Computed values

Crystal; Space group; Case; Theory; Remark; E_vac − E_VBM [eV]; experimental value
Ta3N5; Cmcm; (001)-oriented surface, film thickness 15.5 Å; GGA-PBE; -; 4.79; Ta3N5 (orthorhombic, Cmcm): ionisation energy = 6.2 eV (nanostructure, UPS)
RbAgHfTe3; P21/m; (010)-oriented surface, film thickness 4.2 Å; HSEsol; -; 5.76; -
rock-salt KCl; -; (001)-oriented surface, film thickness 12.4 Å; GGA-PBEsol; -; 6.25; KCl (Fm-3m): ionisation energy = 8.6 eV (slow-electron absorption)
In2O3; -; thin (0001)-oriented layer, ca. 10 Å thick, outermost indium exchanged for yttrium; GGA-PBE; -; 3.67; -
GaAlNAs; R3m; (11-20)-oriented surface, film thickness 5.4 Å; GGA-PBEsol; -; 5.03; -
BiSbS3; C2/m; freestanding sheet, thickness of 2 layers; LDA; -; 5.95; -
NaBiS2; R-3m; (11-20) surface, 8.1 Å film; HSE; -; 5.23; -
NaNCO; R3m; (11-20)-oriented surface, film thickness 5.2 Å; GGA-PBEsol; -; 5.98; -
ordered ZnS0.5Se0.5; R3m; (11-20)-oriented surface, film thickness 7.8 Å; LDA; -; 5.90; -
WMoO6; Pm; sheet, 2 layers; HSE06@PBE; doubtful; 9.96; -
ordered Cd0.5Zn0.5Te; R3m; (11-20)-oriented surface, film thickness 4.4 Å; GGA-PBE; -; 5.29; -
B1 PbTe; -; (110)-oriented surface, film thickness 11.5 Å; vdW-DF2; -; 4.62; PbTe (Fm-3m): ionisation energy = 5 eV (photoemission threshold)